DFT results

formula, symmetry, system, measured, functional, remark, result
Na2OsCl6, R-3, -, -, PBEsol+SOC, -, max. atomic spin moment m_s 1.057 Bohr magnetons; magnitude of the largest atomic orbital magnetic moment 0.349 Bohr magnetons
Ca2NiO4, Fd-3m, on the lattice of Sr2NiO4, -, PBEsol+U, -, max. atomic spin moment m_s 2.033 Bohr magnetons
RbErS2, R-3m, +1% uniaxial strain along [1-100], -, HSE06 hybrid DFT, "doubtful: the run may have ended in a false, metastable or unconverged electronic or spin state", max. atomic spin moment m_s 2.959 Bohr magnetons
PdF2-type nickelous fluoride, -, spins tetrahedral, "NiF2 (P42/mnm): ordered moment = 1.99 μB (for Ni, at a low temperature)", DFT (PBEsol), -, max. atomic spin moment m_s 1.615 Bohr magnetons; energy relative to the FM-initialized state -42.54 meV per Ni atom
CoIn2TiO6, R3, -, -, HSE12s, -, max. atomic spin moment m_s 2.756 Bohr magnetons
CoPd5, Cmmm, spins parallel, -, r2SCAN-L, -, max. atomic spin moment m_s 2.164 Bohr magnetons
Mg3MnO4, Pmmm, +1.6% biaxial strain in the (010) plane, -, r2SCAN meta-GGA, -, max. atomic spin moment m_s 4.279 Bohr magnetons; local orbital moment on the most magnetic species 0.002 Bohr magnetons; strain energy 4.422 meV per atom; mean in-plane stress (negative in compression) 4.386 GPa
AuFeIBr3, P1, -, -, HSE06+D3, -, max. atomic spin moment m_s 3.893 Bohr magnetons